Calculated properties

HSE gives orthorhombic C₆ON₂S₄F (Cmc2₁) a calculated E_gap of 0.00 eV.
TASK gives orthorhombic Ba₂Nb₂O₇ (Cmcm) a calculated E_gap of 3.36 eV.
HSE gives tetragonal Cu₂MnI₄ (I4̄2m) a calculated E_gap of 3.28 eV.
HSE gives orthorhombic Mg₂Al₄Si₅O₁₈ (Cccm) a calculated E_gap of 6.72 eV.
GW (G0W0@HSE06) predicts that pyrite-type ZnSe₂ has a calculated E_gap of 1.93 eV.
HSE gives monoclinic Zn₂Si₂As₃P (C2) a calculated E_gap of 1.80 eV.
HSE predicts that SrCd(CO3)2 (R-3) has a calculated E_gap of 5.48 eV.
HSE gives CdZnSi2P4 (I-4) a calculated E_gap of 2.12 eV.
HSE predicts that Cs2MnSn3O8 (R3m) has a calculated E_gap of 2.16 eV.
HSE predicts that ErMnO3 (Pnma) (remark: 4f levels left out) has a calculated E_gap of 2.72 eV. When ErMnO3 (P63cm) is measured, the optical gap is 1.35 eV (powder, absorption edge).
HSE gives monoclinic ordered Mg₀.₅Hg₀.₅F₂ (C2/c) a calculated E_gap of 4.29 eV.
r2SCAN+U predicts that triclinic AgFe₂Mo₃O₁₂ (P1̄) has a calculated E_gap of 0.76 eV.
HSE gives orthorhombic Rb₂S (Pnma) a calculated E_gap of 3.01 eV.
HSE predicts that tetragonal Cd₂OTe (I4̄2d) has a calculated E_gap of 0.47 eV.
r²SCAN predicts that orthorhombic MgMo₂O₅ (Cmcm) has a calculated E_gap of 0.68 eV.
HSE predicts that monoclinic Na₂Sb₂(C₂O₄)F₆ (C2/c) has a calculated E_gap of 4.63 eV.